Calculations on a two-dimensional structure of titanium(IV) sulfide with DFT-LDA (remark: doubtful) yield a work function of 5.96 eV. With rSCAN, we obtain for rock-salt tin(II) selenide in #225 (ε_biax = +2.4% in the (110) plane) a volume of 28.0 Å³ per atom. In the lab, unstrained SnSe (Fm-3m) shows a volume of 27.27 Å³/atom (diffraction). With GGA-PBEsol, we obtain for MgHg2STe2 in #44 (under uniaxial strain of +1% in the [100] direction) a longest distance from Hg to its first shell of neighbours of 2.811 Å and a mean transverse strain of -0.421 %. With B3LYP, we obtain for AlInS3 in #8 (-3% uniaxial deformation along [010], cell otherwise fixed) a calculated smallest direct gap of 3.033 eV. With GGA-PBEsol, we obtain for ordered Cd0.5Zn0.5Sc2O4 in #216 (pressurized to 20 GPa) a mean electron effective mass of 0.43 electron masses. With r²SCAN, we obtain for magnesia in #216 (in the unit cell of ZnO) a shear modulus (Hill average) of 51.52 GPa, a Young's modulus (Hill average) of 136.3 GPa, an elastic constant C11 of 157.9 GPa, an elastic constant C12 of 112.8 GPa and an elastic constant C44 of 88.70 GPa. Experimentally, unstrained MgO (Fm-3m) has a shear modulus of 130.8 GPa. Experimentally, unstrained MgO (cubic, Fm-3m) has a Young's modulus of 320 GPa. With r²SCAN, we obtain for TiTaVSi6 in P2 a shortest distance from Si to its first shell of neighbours of 2.483 Å and a longest distance from Si to its first shell of neighbours of 3.237 Å. With GGA-PBEsol, we obtain for SnAl2CaO6 in #155 (pressurized to 7.5 GPa) a lattice constant a of 5.154 Å, a lattice constant c of 12.54 Å, a density of 5.330 g/cm³, a mean distance to the nearest neighbour of 1.915 Å and a mean distance from the Ca site to its 12 nearest neighbours of 2.602 Å. With PET-OMat-S (machine-learned potential), we obtain for SnHfGe2 in R3m an elastic constant C44 of 5.55 GPa. Calculations on gamma-C2S (+2% equibiaxial strain in (100), other strain components zero) with GGA-PBEsol yield a mean electron effective mass of 0.52 electron masses. With WC, we obtain for ferroelectric LiNbO3 in R3c (started as Cc) a calculated smallest direct gap of 3.521 eV. In the lab, LiNbO3 (R3c) shows a smallest direct gap of 4.0 eV (single crystal, 298 K, direct transition). With GGA-PBE, we obtain for HfZrTaO6 in P3m1 (+2.25% shear strain between [11-20] and [0001]) a density of states within about 0.2 eV of the Fermi level of 0.676 states/eV per atom, an energy relative to the unstrained cell of 1.867 meV/atom and a shear stress of 2.600 GPa. With GGA-PBE, we obtain for a two-dimensional structure of tungsten disulphide (biaxial strain ε∥ = -0.8%) an electron affinity of 3.76 eV. Calculations on ordered TiGaSn0.5Ge0.5 in #99 (ε_biax = -3.6% in the (001) plane) with DFT-LDA yield a density of states within about 0.2 eV of the Fermi level of 0.525 states/eV per atom. With GGA-PBE, we obtain for TaBiSr2O6 in #25 a calculated band gap of 1.70 eV. With GGA-PBE, we obtain for NiCo2Ir in #156 (under uniaxial strain of +1% in the [1-100] direction) a density of states within about 0.2 eV of the Fermi level of 1.316 states/eV per atom, a spin polarisation near the Fermi level of -24.56 %, a largest spin moment on one atom of 1.745 μB, an energy relative to the unstrained cell of 1.151 meV/atom and a uniaxial stress, positive in tension of 3.056 GPa. With GGA-PBEsol, we obtain for zinc germanium nitride in #160 (pressurized to 6 GPa) a volume of 11.2 Å³ per atom. In the lab, ZnGeN2 (Pna21) at ambient pressure shows a volume of 11.40 Å³/atom (diffraction). With HSEsol, we obtain for Ba2TiSnO6 in Fm-3m (remark: doubtful: it includes the strain energy of another functional's geometry) an energy relative to the Pmm2 order of -5.318 meV/atom. Calculations on HfZrGe2O8 in Pmmm with GGA-PBEsol yield a hole mass (harmonic mean over directions) of 2.080 m_e. With PET-OMat-S (machine-learned potential), we obtain for Co3CrNb2 in #194 a volume of 12.9 Å³ per atom. With GGA-PBE, we obtain for Ti2Sr2O3Se3 in #65 (pressurized to 6 GPa) (remark: doubtful: the gap is so narrow that the bands may be crossed or inverted) a calculated band gap of 0.02 eV. Calculations on CrBeN2 in #194 with GGA-PBEsol (remark: doubtful) yield a mean electron effective mass of 1.58 electron masses. With SevenNet-0 (machine-learned potential), we obtain for TiPbSr2O6 in #123 a volume of 13.9 Å³ per atom. With GGA-PBEsol, we obtain for cubic Laves phase yttrium dialuminide (ε_biax = +0.5% in the (001) plane) a density of states within about 0.2 eV of the Fermi level of 0.595 states/eV per atom, an energy relative to the unstrained cell of 0.536 meV/atom and a mean in-plane stress, positive in tension of 1.002 GPa.